Calculated properties

- tetragonal MnAuF3 [P4mm, #99]: r2SCAN+U volume 15 Å³ per atom
- rhombohedral Cr2NiIn [R-3m, #166]: r²SCAN volume 15 Å³ per atom
- orthorhombic W2Au3P5 [Pmn2_1, #31]: r2SCAN+rVV10 volume 18 Å³ per atom
- MoMn2C [Pnma]: r²SCAN volume 11 Å³ per atom
- monoclinic Ir4Ge3 [P2_1/m, #11]: r²SCAN volume 16 Å³ per atom
- hexagonal BaMnSc2S5 [P6_3/mmc, #194]: r²SCAN volume 25 Å³ per atom
- monoclinic RuIrO3 [Pm, #6]: r²SCAN volume 11 Å³ per atom
- triclinic Au2RuTe3 [P1, #1]: r2SCAN+rVV10 volume 23 Å³ per atom
- triclinic BaCr2Te4 [P-1, #2]: r²SCAN volume 33 Å³ per atom
- YTaF8 [P422]: r2SCAN+rVV10 volume 11 Å³ per atom
- orthorhombic TbFe2SiC [Cmcm, #63]: r²SCAN volume 14 Å³ per atom
- trigonal Sr4ZnO5 [P-3m1, #164]: r²SCAN volume 18 Å³ per atom
- trigonal Sn4C [P-3m1, #164]: r²SCAN volume 32 Å³ per atom
- orthorhombic Zr2CuSi [Pnma, #62]: r²SCAN volume 18 Å³ per atom
- KLiTl3Lu3Cd3ZnMn2S13 [P3m1]: r²SCAN volume 24 Å³ per atom
- tetragonal Sr5Sn2Ge [I4/mcm, #140]: r²SCAN volume 35 Å³ per atom
- monoclinic ZrRu2O7 [P2_1, #4]: r2SCAN+rVV10 volume 11 Å³ per atom
- Ag2MnV3S8 [P213]: r2SCAN+rVV10 volume 18 Å³ per atom
- monoclinic Na21CaZr12O35(NO2) [Pm, #6]: HSE06 volume 13 Å³ per atom
- trigonal KNi5Cu3 [P3, #143]: r²SCAN volume 17 Å³ per atom
- triclinic HfSbSiSe6 [P-1, #2]: r2SCAN+rVV10 volume 27 Å³ per atom
- B8 MnO: HSE06 volume 11 Å³ per atom [experiment: MnO (Fm-3m): volume 11.02 Å³/atom (diffraction)]
- orthorhombic Ba2SrCu3O7 [Pmmm, #47]: r²SCAN volume 14 Å³ per atom
- Cu2Mg3O5 [C2/m]: r2SCAN+U volume 10 Å³ per atom
- orthorhombic BaAu2GeS4 [Pban, #50]: r²SCAN volume 27 Å³ per atom
- Gd3Ni2Pb [Pmmn]: r²SCAN volume 24 Å³ per atom
- TiMnAs [P-62m]: r²SCAN volume 15 Å³ per atom
- monoclinic Y2MoO5(O2) [P2_1, #4]: r2SCAN+rVV10 volume 12 Å³ per atom
- monoclinic Bi2PdHfO6 [Pc, #7]: r2SCAN+rVV10 volume 14 Å³ per atom
- rhombohedral Ba4MnTi3(BO3)8 [R-3c, #167]: r2SCAN+rVV10 volume 12 Å³ per atom
- tetragonal ZrSn2O4 [P4/mmm, #123]: r2SCAN+rVV10 volume 18 Å³ per atom
- monoclinic NaTlBr4 [P2_1/c, #14]: r2SCAN+rVV10 volume 32 Å³ per atom